Computed values

compound & space group & system & method & remark & result & lab value \\
\hline
FeNi & Pmmn & +2% (001) biaxial strain, out-of-plane dimension fixed & PET-OMat-S (machine-learned potential) & - & E_strain 10.52 meV per atom; mean in-plane stress (negative in compression) 7.213 GPa & - \\
Cu3InO2 & R-3m & at 7.5 GPa & PBE & - & calculated band-gap energy 0.00 eV & - \\
BiInAg & Imm2 & - & PBEsol & - & theoretical density 9.954 g/cm^3; average nearest-neighbor distance 3.080 angstrom; unit-cell parameter a 3.267 angstrom; b-axis lattice constant 4.167 angstrom; average Bi-site bond length (12 nearest neighbors) 3.286 angstrom & - \\
MgGaScO4 & R3m & - & PBE & - & cell volume per atom 11.7 A^3/atom & - \\
CsCl-type thallium iodide & Pm-3m & - & rev-vdW-DF2 & - & speed of sound (shear waves, polycrystal) 1.134 km/s; elastic Debye temperature θD 113.0 K & TlI (Cmcm): Debye temperature 103 K (polycrystal, calorimetric, specific heat at 1.7-20 K) \\
Cd4Sn2SiGeO12 & R-3 & - & r²SCAN+rVV10 & - & ΔEf -1.80 eV per atom & - \\
SnSi4C5 & R3m & - & LAK & - & cell volume per atom 11.6 A^3/atom & - \\
NbTaLi2O6 & R3 & +2.4% isotropic strain within the (0001) plane & AM05 & - & average electron effective mass 1.20 mₑ & - \\
Ba2SnZrO6 & P4/mmm & - & PBE+D3(BJ)-ATM & - & ΔEf -2.84 eV per atom & - \\
AlCu & Pm-3m & cell parameters taken from NiAl & LDA & - & density of states within about 0.2 eV of the Fermi energy 0.274 states/eV per atom; mean Fermi velocity ⟨vF⟩ 8.969 10⁵ m/s & - \\
InGaSeTe & R3m & +1.5% biaxial strain in the (0001) plane, other dimensions held & PET-OMAD-S+D3(BJ) (machine-learned potential) & without LO-TO splitting & highest-frequency Γ mode without LO–TO splitting 245 cm-1 & - \\
Sn4PbS5 & I4/mmm & -0.75% isotropic strain within the (001) plane & PBEsol & - & unit-cell parameter a 4.055 angstrom; cell parameter along the c axis 28.93 angstrom; theoretical density 5.881 g/cm^3; average nearest-neighbor distance 2.841 angstrom; shortest center-to-vertex distance in the S coordination polyhedron 2.828 angstrom; longest S bond length in the first coordination shell 2.963 angstrom & unstrained Sn4PbS5 (montesite): density 5.66 g/cm³ (natural, massive; species status uncertain) \\
shandite-type Sn2Ni3S2 & R-3m & - & LDA & - & ΔEf -0.52 eV per atom & - \\
TiTaSi & F-43m & - & PBEsol & doubtful: the cell is unstable against strain in DFT & elastic constant C11 68.98 GPa; elastic constant C12 138.9 GPa; elastic constant C44 -40.56 GPa & - \\
AlGeSiO6 & P2 & - & PBEsol & - & density of states within about 0.2 eV of the Fermi energy 0.764 states/eV per atom & - \\
AuInO & P-42m & at 6 GPa & SevenNet-l3i5 (machine-learned potential) & - & cell volume per atom 17.9 A^3/atom & - \\